DFT results

Within WC, TiSi3C4 [Amm2] (remark: doubtful: it includes the strain energy of another functional's geometry) is found to have a formation energy from the elements of -0.1 eV per atom.

Within SevenNet-l3i5 (machine-learned potential), ScLiGaAl [Pmmm, no. 47] (remark: doubtful: it relaxed to a cell whose proportions differ from the given one's by over 8%) is found to have a min. optical phonon freq. at Γ (imag. as negative) of 104.1 cm⁻¹.

Within r2SCAN meta-GGA, SrCaAg2Cu2Si4 [C222] (remark: without LO-TO splitting) is found to have a highest Γ-point phonon frequency of 409 cm⁻¹.

Mg4SeTe3 [Cmmm] was studied in r2SCAN meta-GGA, where its bulk modulus B_0 equals 54 GPa.

Within DFT (PBEsol), ZrPt2Ni [P4/mmm, no. 123] is found to have a min. optical phonon freq. at Γ (imag. as negative) of 104.3 cm⁻¹.

CdZn3O4 [R3m, no. 160] (-2.4% biaxial strain parallel to (11-20)) was studied in SevenNet-l3i5 (machine-learned potential) (remark: without LO-TO splitting), where its highest Γ-point phonon frequency equals 562 cm⁻¹.

Within HISS+SOC, In3GaP2Sb2 [Cm, no. 8] is found to have an effective mass of electrons of 0.07 m₀.

Within SOGGA, VRuNi2 [P4/mmm, no. 123] (remark: without LO-TO splitting) is found to have a highest Γ-point phonon frequency of 282 cm⁻¹.

Within r2SCAN meta-GGA, PdF4 (palladium tetrafluoride) [Fdd2, no. 43] (+2.4% biaxial strain parallel to (001)) (remark: without LO-TO splitting) is found to have a highest Γ-point phonon frequency of 667 cm⁻¹.

RbCsAuBi [Ama2] was studied in DFT (PBEsol) (remark: doubtful), where its harmonic average of the effective mass of holes over crystal directions equals 1.380 m₀.

Within PBEsol0, Be2SSe [P-4m2, no. 115] (+2% biaxial strain parallel to (100)) is found to have a calculated E_gap of 3.9 eV.

ZrTiPbN2 [Cmcm, no. 63] (keeping the ZrTiPbO2 lattice) was studied in optB88-vdW, where its density of states N(E) averaged over approximately E_F ± 0.2 eV equals 0.407 states/eV per atom.

Co5As [Cmmm] was studied in WC, where its density of states N(E) averaged over approximately E_F ± 0.2 eV equals 1.024 states/eV per atom, its degree of spin polarisation around E_F equals -34.06 % and its maximum local spin moment equals 1.436 μ_B.

Within DFT (PBEsol), MgCd2Zn3Te6 [P3m1, no. 156] is found to have a harmonic average of the effective mass of holes over crystal directions of 0.250 m₀, a VRH shear modulus G of 17.00 GPa, a Young's modulus (Voigt–Reuss–Hill average) of 45.15 GPa, a single-crystal elastic constant C11 of 69.75 GPa and a single-crystal elastic constant C12 of 31.31 GPa.

Within HSE06 hybrid DFT, NiGa2Al6 [P-62m, no. 189] is found to have a min. optical phonon freq. at Γ (imag. as negative) of 96.82 cm⁻¹.

CSe2 [C2221] was studied in r2SCAN meta-GGA, where its min. optical phonon freq. at Γ (imag. as negative) equals -42.25 cm⁻¹.

Within r2SCAN meta-GGA, Sc3In3Al2N8 [P2/m] (-1% uniaxial strain along [010]) is found to have a strain energy per atom of 1.202 meV/atom and a uniaxial stress (tension positive) of -3.499 GPa.

Ga4NP2As [Cm, no. 8] (+1.2% biaxial strain parallel to (001)) was studied in DFT (PBEsol), where its mean atomic volume equals 18 Å^3/atom.

RuPt5Al6 [C2/m, no. 12] was studied in r2SCAN meta-GGA, where its mean atomic volume equals 14 Å^3/atom.

Within HSE06 hybrid DFT, HfNbMo2C4 [Pmm2, no. 25] is found to have a mean atomic volume of 11 Å^3/atom.

Within r2SCAN meta-GGA, Ti2AgAu5 [Cmmm, no. 65] is found to have an average distance from Ag to its 12 nearest neighbors of 2.891 Å.

Mo (molybdenum) [Cccm, no. 66] was studied in SOGGA, where its mean atomic volume equals 16 Å^3/atom. When Mo (Im-3m) is measured, the volume is 15.57 Å³/atom (diffraction).

Within MACE-MPA-0 (machine-learned potential), Ni3S [Cmcm, no. 63] (remark: doubtful: it relaxed to a cell whose proportions differ from the given one's by over 8%) is found to have a mean atomic volume of 12 Å^3/atom.

ScGaN2 [Pmn21, no. 31] was studied in DFT (PBEsol), where its mean atomic volume equals 13 Å^3/atom.

pyrite-type GeN2 [Pa-3] (+1.5% biaxial strain in the (001) plane, other dimensions held) was studied in r²SCAN+D3(BJ), where its calculated E_gap equals 2.7 eV.

Ba2CdSb2 [Cmc21, no. 36] was studied in SevenNet-0 (machine-learned potential), where its VRH shear modulus G equals 9.28 GPa, its Young's modulus (Voigt–Reuss–Hill average) equals 24.80 GPa, its ν (Hill average) equals 0.336, its longitudinal wave velocity of the polycrystalline aggregate equals 2.668 km s⁻¹, its S-wave velocity of the polycrystalline material equals 1.327 km s⁻¹ and its θ_D from the mean sound velocity equals 129.9 K.

M-type yttrium tantalate was studied in DSH, where its calculated E_g^dir equals 7.038 eV. In experiments on it, the band gap is 5.0 eV (transmittance).

Fe2P-type Pd2Ge was studied in DFT (PBEsol), where its ρ_ph(300 K) in the ab plane equals 18.65 μΩ·cm, its phonon-limited electrical resistivity ρ_c at room temperature equals 13.41 μΩ·cm, its electron-phonon coupling parameter equals 0.291 and its average distance an electron travels between collisions at room temperature equals 10.99 nm.

C15 NbCo2 [Fd-3m] (+3% uniaxial strain along [111], other dimensions held) was studied in r2SCAN meta-GGA, where its calculated E_gap equals 0.0 eV. Measurements on unstrained NbCo2 (MgCu2 type, Fd-3m) find a band gap of 0 eV (a metal, no gap).

Cs2CaS2 [Ibam, no. 72] was studied in HSE12, where its highest phonon frequency at q = 0 for the cell used in the calculation equals 305.9 cm⁻¹.

NaCaLaF6 [P3, no. 143] (-2% biaxial strain parallel to (0001)) was studied in DFT-LDA, where its calculated E_g^dir equals 6.986 eV.

K3TeF [Pm-3m, no. 221] was studied in r2SCAN meta-GGA, where its highest phonon frequency at q = 0 for the cell used in the calculation equals 220.9 cm⁻¹.